Within DFT (r2SCAN), Hf₂NbVN₄ (hafnium niobium vanadium nitride) (Cm) is found to have a shortest distance between two atoms of 2.088 Å.
InGa₂YSc₂N₆ (Amm2) was studied in PET-OMat-S (machine-learned potential), where its volume equals 13.8 Å³/atom.
A Sn-on-Si substitution in ZnSiO₃ (zinc metasilicate) (Ibam) (1 of 8 replaced) was studied in DD-RSH-CAM, where its calculated widest gap near the Fermi level equals 7.787 eV and its calculated gap between filled and empty levels equals 7.787 eV.
Within DFT (r2SCAN), a neutral La-on-Au antisite in La₃Au₂Cu₄ intermetallic (C2/m) (supercell of 27 atoms) is found to have a density of states within about 0.4 eV of the Fermi level of 0.720 states/eV per atom.
Within hybrid DFT (HSE06), the (110) surface plane of MgSc₂Ir intermetallic (Fm-3m) (11.7 Å thick) (remark: doubtful: it includes the strain energy of another functional's geometry) is found to have a surface energy of 1.39 J/m2.
Within MACE-MPA-0 (machine-learned potential), Cu₃S₂Cl₂ (I2₁3) is found to have a bulk modulus of 45 GPa.
The (010) surface of SrCa5S6 (C2/m) (6.0 Å film) was studied in DFT (PBEsol), where its surface energy equals 1.10 J/m2.
Within DFT (PBEsol), the (001) surface of Sr4O3F2 (C2/m) (15.3 Å film) is found to have a surface energy of 0.32 J/m2.
Within r2SCAN+SOC, a Pb-on-Si substitution in α-diplatinum silicide (1 of 8 replaced) is found to have a density of states within about 0.4 eV of the Fermi level of 0.269 states/eV per atom.
A neutral Nb-on-Co antisite in double perovskite Sr₂CoNbO₆ (Fm-3m) (supercell of 40 atoms) was studied in mBEEF, where its net spin moment of the cell equals 10 μB and its largest spin moment on one atom equals 2.799 μB.
A (10-11) surface slab of MgSnP (magnesium tin phosphide) (slab thickness of about 8 Å, indexed in the ordered cell, Sn atoms nearest the surface replaced with Ge) was studied in DFT (LDA), where its density of states within about 0.2 eV of the Fermi level equals 0.450 states/eV per atom.
The (110) surface plane of TmPtSb (thulium platinum antimonide) (F-43m) (4.6 Å thick) was studied in SevenNet-0 (machine-learned potential), where its surface energy equals 0.93 J/m2.
Within HISS, the (11-20) surface plane of BaV₂F₆ (barium vanadium fluoride) (P-31m) (8.3 Å thick) (remark: not the ground state) is found to have a calculated band gap of 3.69 eV.
Within LAK, a (010)-oriented CaHOAt surface (C2/m) (10.4 Å thick) (remark: doubtful: it includes the strain energy of another functional's geometry) is found to have a surface energy of 0.36 J/m2.
In experiments on ZrTiO4 (alloy, Pbcn), the formation enthalpy is -2024 kJ/mol (298 K, oxide-melt solution calorimetry). ZrTiO₄ (zirconium titanate) (Pmma) was studied in r2SCAN+rVV10 (remark: doubtful: it includes the strain energy of another functional's geometry), where its formation energy equals -3.49 eV/atom.
Within DFT (PBEsol), the (010) surface of Rb2Pd3S4 (Fddd) (5.4 Å film) is found to have an ionization potential of 3.61 eV.
Ba5Mg (P4/mmm) was studied in r2SCAN+D3(BJ), where its formation energy equals 0.01 eV/atom.
Al substituting for Mn in HMnNiO3 (Cmc21) (1 in 4) was studied in DFT (PBEsol), where its net spin moment of the cell equals 4 μB and its largest spin moment on one atom equals 3.200 μB.
Within GW (G₀W₀@r2SCAN), WMoS₂Te₂ (P2/m) is found to have a calculated band gap of 0.67 eV.
Within optB88-vdW, Sb substituting for Si (site 2 of 3) in MoNi2Si3 (R3m) (1 in 12) (remark: doubtful: it includes the strain energy of another functional's geometry) is found to have a substitution energy of 1.61 eV.
A neutral V-on-Te antisite in a sheet of Hf2VS4Te2 (27-atom cell) was studied in r2SCAN+D3(BJ), where its density of states within about 0.4 eV of the Fermi level equals 0.259 states/eV per atom, its spin polarisation near the Fermi level equals 77.64 %, its net spin moment of the cell equals 10.55 μB and its largest spin moment on one atom equals 2.899 μB.
Within DFT (r2SCAN), Pd8Si2P (C2/m) is found to have a density of states within about 0.4 eV of the Fermi level of 0.314 states/eV per atom.
Within DFT (r2SCAN), a neutral Hg vacancy in a sheet of HgSe (mercury(II) selenide) (supercell of 32 atoms) is found to have an ionization potential of 5.56 eV.
Hg substituting for Ga in FeCo2Ga (Fm-3m) (1 in 8) was studied in DFT (r2SCAN), where its density of states within about 0.4 eV of the Fermi level equals 0.483 states/eV per atom, its spin polarisation near the Fermi level equals -28.26 %, its net spin moment of the cell equals 43.1 μB and its largest spin moment on one atom equals 3.005 μB.
Within DFT (PBEsol), a neutral N vacancy (site 2 of 3) in ScGa₃Al₂N₆ (scandium gallium aluminum nitride) (P-4m2) (48-atom host supercell, chemical potentials taken from the elemental phases) is found to have a formation energy of 4.47 eV.
Within optB88-vdW, the (110) surface of PtAuAgZn (P4mm) (8.1 Å film) is found to have a work function of 4.77 eV.
An As-on-S substitution (site 3 of 3) in Pb₂SSe (Cm) (dopant: As, 16.7%) was studied in r2SCAN+rVV10, where its calculated gap between filled and empty levels equals 0.000 eV.
Within optB86b-vdW, Al₄Zr₂C₅ (aluminum zirconium carbide) (R-3m) is found to have a density of states within about 0.4 eV of the Fermi level of 0.170 states/eV per atom.
Within DFT (PBEsol), the (001) surface plane of HoAu₂ intermetallic (I4/mmm) (4.5 Å thick) is found to have a distance between the film's outermost nuclei of 3.063 Å.
Within DFT (PBEsol), InGa₂Al₂P₅ (indium gallium aluminum phosphide) (Cm) (remark: without LO-TO splitting) is found to have a highest zone-center phonon of 439 cm-1.
The (111) surface plane of Rb₂ReI₆ (rubidium rhenium iodide) (Fm-3m) (19.4 Å thick) was studied in DFT (PBEsol) (remark: not the ground state), where its calculated band gap equals 0.63 eV.
Within GW (G₀W₀@HSE06), SrBF₅ (Amm2) is found to have a calculated band gap of 11.35 eV.